Computed values

Compound & Symmetry & Case & Theory & Computed Eg [eV] & experiment \\
\hline
HfZr2NbO8 & Pmm2, orthorhombic & - & DFT (r2SCAN) & 0.00 & - \\
alpha-magnesium sulfate & - & - & LDA+U & 5.56 & - \\
ScPb2NbO6 & Amm2 & -0.5% biaxial strain in the (001) plane & HSEsol & 3.79 & unstrained ScPb2NbO6 (alloy, Pm-3m): band gap 3.2 eV (optical absorption edge) \\
alpha-PbO2-type germania & Pbcn, orthorhombic & - & DFT-PBE & 1.71 & GeO2 (rutile, P42/mnm): band gap 4.6 eV \\
Mn2PBr & Cm, monoclinic & under uniaxial strain of -2% in the [100] direction & DFT-PBE & 0.00 & - \\
CeCu2Ge2 & I4/mmm, tetragonal & (001) in-plane biaxial strain of +2.25% & DFT (LDA) & 0.00 & unstrained CeCu2Ge2 (I4/mmm): band gap 0 eV (a metal, no gap) \\
ordered PbHf0.5Ti0.5S3 & Amm2, orthorhombic & - & GW (G0W0@PBE) & 1.42 & - \\
HfPtS4 & P2/m, monoclinic & - & GW (G0W0@PBE) & 1.33 & - \\
Mn3TeO6 & R-3 & -1% uniaxial strain along [11-20] & DFT-PBEsol & 0.00 & Mn3TeO6 (R-3): optical gap 2.6 eV (from a plot for an indirect gap, at room temperature, by diffuse reflectance, on a powder) \\
Al2NP & P3m1, trigonal & at 4.5 GPa & HSEsol & 0.20 & - \\
ordered AgIn0.5Al0.5O2 & P-1, triclinic & atomic ordering with C2/m symmetry & PBEsol+D3(BJ) & 0.77 & - \\
ordered Mg0.5Hg0.5S & P-4m2, tetragonal & (001) biaxial strain, ε∥ = -3.6%, ε⊥ = 0 & PBE+D3(BJ) & 1.31 & - \\
YGaAl2N4 & P3m1, trigonal & - & HSEsol & 3.15 & - \\
ordered Mg0.5Zn0.5O & P-6m2, hexagonal & under uniaxial strain of +1.6% in the [0001] direction & HSE06@PBE & 3.05 & Mg0.5Zn0.5O (alloy): band gap 4.5 eV (film) \\
ordered Ge2.5Si0.5N4 & I-4, tetragonal & - & WC & 2.29 & - \\
SrPt5 & P6/mmm & - & DFT-PBEsol & 0.00 & - \\
Cd3ZnTe2Se2 & Cmm2 & +1.5% uniaxial strain along [010], other dimensions held & B3LYP & 1.82 & - \\
double perovskite Ba2CoWO6 & - & (001) biaxial strain, ε∥ = +1.5%, ε⊥ = 0 & DFT-PBEsol & 0.00 & unstrained Ba2CoWO6 (Fm-3m): band gap 2.46 eV (powder, diffuse reflectance) \\
GeSi2 & P-3m1, trigonal & (0001) biaxial strain, ε∥ = -3.6%, ε⊥ = 0 & hybrid DFT (HSE06) & 0.60 & - \\
phenacite-type germanium nitride & - & (0001) biaxial strain, ε∥ = -3.6%, ε⊥ = 0 & DFT-PBEsol & 2.80 & - \\
ordered W0.25Mo0.75S2 & Imm2, orthorhombic & (010) biaxial strain, ε∥ = +2.4%, ε⊥ = 0 & DFT (LDA) & 0.55 & - \\
t-hafnia & - & (001) in-plane biaxial strain of +1.5% & WC & 4.34 & unstrained HfO2 (monoclinic, P21/c): band gap 6.0 eV (approximate) \\
ZnI2O6 & P21 & - & PBE0@PBE & 5.49 & band gap 3.9 eV (powder, optical absorption edge) \\
Pb3Si5 & P3m1 & - & DFT-PBEsol & 0.00 & - \\